DFT results

CaMg4O5 (R-3m, #166) by MACE-MPA-0+D3(BJ) (machine-learned potential) -> formation energy from the elements -2.98 eV atom⁻¹
BeCd2SSe2 (Imm2, #44) by PBE (remark: doubtful) -> harmonic mean of the directional hole effective masses 0.308 m_e
orthorhombic ruthenium diboride (100), 8.5 Å thick film by PBEsol -> work function φ 5.14 eV
Au2Cu (0001) (P-3m1, #164), 13.3 Å thick film by WC (remark: doubtful: it includes the strain energy of another functional's geometry) -> surface energy 0.83 J m⁻²
CsBC7 (Amm2, #38) by PBEsol -> formation energy from the elements -0.13 eV atom⁻¹
TiTaCN (R3m, #160), neutral v_N, 28 atoms/cell by r²SCAN -> near-Fermi-level density of states (DOS, window half-width ≈ 0.4 eV) 0.352 states/eV per atom
B2 nickel monoaluminide by PBEsol -> cell volume per atom 11.7 Å^3/atom [expt.: volume = 11.96 Å³/atom (diffraction)]
bcc elemental chromium by PBE (remark: doubtful) -> lattice constant a 2.846 Å, theoretical density 7.494 g/cm^3, average distance from each atom to its closest neighbor 2.464 Å, mean Cr–neighbor distance (8 nearest neighbors) 2.464 Å [expt.: a = 2.885 Å (annealed, X-ray diffraction), density = 7.1 g/cm³ (bcc, 293 K)]
Cd6SSe5 (Cm), neutral Cd vacancy (site 4 of 6), 24-atom cell, from the pure elements by PBEsol (remark: doubtful: it relaxed to a cell whose proportions differ from the given one's by over 8%) -> E_form 3.42 eV
PdNiGaAs (100) (Pmn21, #31), 5.2 Å thick film by PBEsol -> surface energy 1.37 J m⁻²
1T-TiSe2 (P-3m1), sheet, 2 layers by r²SCAN -> work function φ 5.45 eV
C40 tantalum disilicide (0001) (P6222, #180), 11.0 Å thick film by SevenNet-0 (machine-learned potential) -> surface energy 1.57 J m⁻²
NiCu2Au (P2/m, #10), Li_Au, x_Li = 12.5% by r²SCAN -> near-Fermi-level density of states (DOS, window half-width ≈ 0.4 eV) 0.587 states/eV per atom
TaVP2 (010) (Imm2, #44), 8.2 Å thick film by r²SCAN (remark: doubtful: it includes the strain energy of another functional's geometry) -> surface energy 2.82 J m⁻²
GeC (germanium carbide), neutral v_C in a sheet, 32 atoms/cell by HSE06+D3(BJ) -> calculated E_LUMO − E_HOMO 0.765 eV, maximum atom-resolved spin moment 0.280 μB
Sr2ZrTiO6 (I4/m, #87), neutral v_Sr, 30-atom cell, chemical potentials of the pure elements by PBE (remark: doubtful: it includes the strain energy of another functional's geometry) -> E_form 8.50 eV
HgP4 (P21/c, #14) by r2SCAN+rVV10 -> formation energy from the elements 0.02 eV atom⁻¹
InAg3 (100) (I4/mmm, #139), 8.4 Å thick film by PBE -> average distance from each atom to its closest neighbor 2.928 Å, film thickness t from the outermost nuclear positions 6.719 Å, separation of the closest pair of atoms 2.899 Å
Ni3Au2 (R-3m, #166) by PBE -> near-Fermi-level density of states (DOS, window half-width ≈ 0.2 eV) 1.328 states/eV per atom, spin polarisation of the electronic states near the Fermi level -71.72 %, maximum atom-resolved spin moment 0.631 μB
InAlSbAs (P3m1, #156) by PBE -> formation energy from the elements -0.22 eV atom⁻¹
WSeTe, atomically thin sheet by HSE06 (remark: doubtful) -> ionisation energy 5.65 eV
β-tritin tetranitride (0001), 8.6 Å thick film by LDA (remark: doubtful: the cell's symmetry or starting geometry may have kept it from a lower structure) -> work function φ 5.85 eV
VSiC2 (P3m1), Ga substituting for Si (site 2 of 2), 1 in 8 by LDA (remark: doubtful: the average over energy may be far from the value at the Fermi level itself, and can even change the other way) -> near-Fermi-level density of states (DOS, window half-width ≈ 0.4 eV) 0.446 states/eV per atom
C49 titanium disilicide (100), 8.9 Å thick film by WC -> calculated VBM–CBM gap 0.00 eV [expt.: bulk TiSi2 (C49, Cmcm): band gap = 0 eV (metallic, no gap)]
ordered Al0.5Ga0.5N (R-3m, #166), neutral v_Al, 52 atoms/cell by r²SCAN -> calculated largest energy gap near the Fermi level 3.306 eV, calculated E_LUMO − E_HOMO 0.000 eV
B2Te5 (100) (I4/m, #87), 8.0 Å thick film by PBEsol -> ionisation energy 4.97 eV
NbSiC2 (P3m1, #156), N_C (site 5 of 6), 1/18 substitution by PET-MAD-S 1.6 (machine-learned potential) -> energy of substitution -0.97 eV
ScSb3Te6 (Cm, #8), neutral v_Te (site 4 of 6), 30-atom cell, chemical potentials of the pure elements by LDA (remark: doubtful: it includes the strain energy of another functional's geometry) -> E_form 1.46 eV
ordered SnSe0.5Te0.5 (C2/m, #12), atomically thin sheet, number of layers: 1 by HSE06@PBE -> calculated direct gap E_g,dir 0.995 eV
D023-ZrGa3 (100), 6.0 Å thick film by PBE -> average distance from each atom to its closest neighbor 2.744 Å, film thickness t from the outermost nuclear positions 5.122 Å, separation of the closest pair of atoms 2.573 Å
ordered Cd0.5Hg0.5Te (P-4m2, #115), Bi_Hg, 1/8 substitution by PBE+D3(BJ) -> calculated largest energy gap near the Fermi level 0.348 eV, calculated E_LUMO − E_HOMO 0.000 eV
ordered Sb2Se0.5Te2.5 (C2/m, #12) by LAK (remark: doubtful: it includes the strain energy of another functional's geometry) -> formation energy from the elements -0.05 eV atom⁻¹